{"compound": "SiGe11", "space_group": "C222", "method": "optB88-vdW", "remark": "doubtful: it includes the strain energy of another functional's geometry", "E_form [eV atom⁻¹]": 0.02}
{"compound": "MgZnSiAl2", "space_group": "I4mm", "system": "+3% uniaxial strain along [110], other dimensions held", "method": "SevenNet-0 (machine-learned potential)", "strain energy per atom [meV/atom]": 4.391, "stress along the uniaxial loading direction (positive for tension) [GPa]": 2.522}
{"compound": "α-CW2", "space_group": "P-3m1", "method": "PBEsol", "incompressibility [GPa]": 334}
{"compound": "Ba2PtNiO6", "space_group": "Fm-3m", "method": "PBEsol+SOC", "density of states within about 0.2 eV of the Fermi energy [states/eV per atom]": 0.789, "highest spin magnetic moment among all atomic sites [μB]": 1.575, "highest atom-resolved orbital moment m_L in absolute value [μB]": 0.151}
{"compound": "HfPd4In3", "space_group": "R-3m", "method": "PBEsol", "min. optical phonon freq. at Γ (imag. as negative) [cm⁻¹]": 57.08, "reflectance R at λ = 589 nm [%]": 51.83, "refractive index at a wavelength of 589 nm": 2.867, "k (589 nm)": 2.976, "refractive index at a wavelength of 193 nm": 1.517, "k (193 nm)": 2.272}
{"compound": "Co2Pt2Cu3", "space_group": "R3m", "method": "PBEsol", "E_form [eV atom⁻¹]": 0.05}
{"compound": "AuCu3-type uranium trialuminide", "system": "uniaxial [001] strain of +2.25%", "method": "SevenNet-0 (machine-learned potential)", "remark": "not the ground state", "min. optical phonon freq. at Γ (imag. as negative) [cm⁻¹]": 115.6}
{"compound": "Fe2As2N3Br3", "space_group": "P1", "method": "evGW0@r2SCAN", "calculated direct gap E_g,dir [eV]": 1.355}
{"compound": "TiB2", "space_group": "P6/mmm", "system": "on the lattice of CrB2", "measured": "unstrained TiB2 (P6/mmm): C33 440 GPa (single crystal), C44 250 GPa (single crystal), Poisson's ratio 0.11 (polycrystal), longitudinal speed of sound 10.9 km/s (ceramic, density 4.48 g/cm3), transverse speed of sound 7.31 km/s (typical polycrystalline ceramic, density 4.48 g/cm3), Debye temperature 1024 K", "method": "r2SCAN", "elastic constant C33 [GPa]": 620.9, "elastic constant C44 [GPa]": 352.3, "ν_H": 0.144, "polycrystalline longitudinal sound velocity [km/s]": 12.72, "transverse elastic wave velocity in the polycrystal [km/s]": 8.203, "elastic-constant Debye temperature T_D [K]": 1349}
{"compound": "SbIn3S4Te2", "space_group": "Cm", "system": "uniaxial [001] strain of +1.6%", "method": "PBEsol", "volume per atom [Å^3/atom]": 31.4}
{"compound": "TaCo8", "space_group": "I4/mmm", "method": "r2SCAN", "density of states within about 0.2 eV of the Fermi energy [states/eV per atom]": 0.939, "spin polarisation in the vicinity of the Fermi level [%]": -74.14, "highest spin magnetic moment among all atomic sites [μB]": 1.600}
{"compound": "Sr2Fe2BiAsN", "space_group": "Cm", "method": "PBEsol", "volume per atom [Å^3/atom]": 20.2}
{"compound": "NbRu8", "space_group": "I4/mmm", "method": "PET-OMat-S (machine-learned potential)", "volume per atom [Å^3/atom]": 14.3}
{"compound": "LiO2", "space_group": "Pa-3", "system": "at 5 GPa", "measured": "LiO2 (Fm-3m) at ambient pressure: volume 8.59 Å³/atom (diffraction)", "method": "LDA", "volume per atom [Å^3/atom]": 8.0}
{"compound": "ordered P2Te0.25Se2.75", "space_group": "P1", "method": "r2SCAN+D3(BJ)", "D_calc [g/cm³]": 3.990, "avg. NN distance r_NN [Å]": 2.293, "lattice constant a [Å]": 4.470, "cell parameter along the b axis [Å]": 10.10, "c-axis length [Å]": 11.47, "average of the 2 shortest interatomic distances from the Te site [Å]": 2.499}
{"compound": "VCrPt6", "space_group": "P4/mmm", "system": "under biaxial strain of +1.5% in the (001) plane", "method": "HSE06", "calculated bandgap energy [eV]": 0.00}
{"compound": "Hf2Al", "space_group": "I4/mmm", "method": "RPA@r2SCAN", "E_form [eV atom⁻¹]": -0.25}
{"compound": "RbNiO6I", "space_group": "P312", "method": "PBEsol", "volume per atom [Å^3/atom]": 15.3}
{"compound": "Mn2SbN", "space_group": "P-6m2", "method": "PBEsol", "remark": "not the ground state", "magnetic moment [Bohr magnetons per atom]": 0.88}
{"compound": "NiAg3", "space_group": "I4/mmm", "method": "r2SCAN", "D_calc [g/cm³]": 10.23, "lattice constant a [Å]": 3.984, "c-axis length [Å]": 7.822}
{"compound": "PbGa2", "space_group": "I4/mmm", "method": "LDA", "remark": "doubtful: it includes the strain energy of another functional's geometry", "E_form [eV atom⁻¹]": 0.09}
{"compound": "MgPd5AlGa", "space_group": "I4mm", "method": "AM05", "density of states within about 0.2 eV of the Fermi energy [states/eV per atom]": 0.346}
{"compound": "YGaSnSi", "space_group": "P4/mmm", "method": "PBEsol", "remark": "without LO-TO splitting", "highest-frequency Γ mode without LO–TO splitting [cm⁻¹]": 291}
{"compound": "Hf5N4", "space_group": "R-3m", "method": "v2-sregTM", "density of states within about 0.2 eV of the Fermi energy [states/eV per atom]": 0.452}